Calculated properties

When WVO4 in #65 is calculated with PET-OMat-S (machine-learned potential) (remark: doubtful: it relaxed to a cell whose proportions differ from the given one's by over 8%), the volume is 11.5 Å³ per atom.

In the lab, bulk Sb2SeTe2 (R-3m) shows a band gap of 0.34 eV (296 K, optical transmission). When a 2D sheet of tetradymite-type Sb2SeTe2 (layer count 3) is calculated with PBE+D3(BJ), the calculated band-gap energy is 0.25 eV.

When As on the P site (As_{P}) in Na3As-type Li3P (+2% (0001) epitaxial strain, dopant fraction 1/18) is calculated with DFT (PBEsol), the lattice parameter a is 4.314 Å, the c is 7.509 Å, the average distance from the dopant site to its 11 nearest neighbors is 2.686 Å and the relative variation of the volume per atom is 0.172 %.

We ran PET-MAD-S 1.6 (machine-learned potential) on the Ti2CN(100) surface in #59 (film 4.5 angstroms in thickness) and found that its surface energy γ is 3.78 J/m^2.

When the (010) surface of ScCu3In2O6 in C2/m (14.8 Å film) is calculated with DFT (LDA), the conduction band minimum below the vacuum level is 4.13 eV.

We ran revTPSS on Ta3AlSi2C5 in #8 and found that its DOS near EF (about ±0.4 eV) is 0.173 states/eV per atom.

Measurements on TiZn3 (Pm-3m) find a = 3.932 Å (diffraction). We ran DFT (PBEsol) on L12 TiZn3 in #221 and found that its lattice parameter a is 3.851 Å, its mass per unit volume is 7.092 g/cm3, its nearest-neighbor distance averaged over all atoms is 2.723 Å and its minimum atomic pair distance r_min is 2.723 Å.

We ran hybrid DFT (HSE06) on Mo4SSeTe6 in P3m1 and found that its calculated width of the largest electronic gap close to EF is 0.290 eV and its calculated ε(lowest unoccupied) − ε(highest occupied) is 0.290 eV.

In the lab, PtTe (R-3m) shows a = 3.963, c = 19.983 Å (ZrCl type, monoclinic structure described in idealised rhombohedral symmetry, hexagonal axes). We ran DFT (PBEsol) on PtTe in #166 and found that its lattice parameter a is 3.977 Å and its c is 19.72 Å.

We ran DFT (PBEsol) on the (11-20) surface of MgZnO2 in P3m1 (9.8 Å film) and found that its IP is 5.76 eV.

We ran vdW-DF-C09 on Ta2AsP in #44 (remark: doubtful: it includes the strain energy of another functional's geometry) and found that its heat of formation is -0.74 eV atom⁻¹.

When a sheet of MgP2SnS6 in C2 (2 layers) is calculated with HSE06@PBE, the calculated band-gap energy is 2.44 eV.

We ran r2SCAN+D3(BJ) on HfTiSSe3 in C2/m and found that its mass per unit volume is 5.997 g/cm3, its nearest-neighbor distance averaged over all atoms is 2.563 Å, its lattice parameter a is 25.01 Å, its lattice parameter b is 3.618 Å, its c is 6.258 Å and its angle β between the conventional lattice vectors a and c is 104.4 °.

We ran DFT (r2SCAN) on wolframite-type ScTaO4 in P2/c and found that its heat of formation is -3.49 eV atom⁻¹.

We ran DFT (PBEsol) on the (010) surface of GeSiO4 in Pc (15.3 Å film) and found that its IP is 6.76 eV.

When a neutral K-on-In antisite in KIn2Ga2 in I4/mmm (25-atom cell) is calculated with DFT (PBE), the DOS near EF (about ±0.4 eV) is 0.330 states/eV per atom.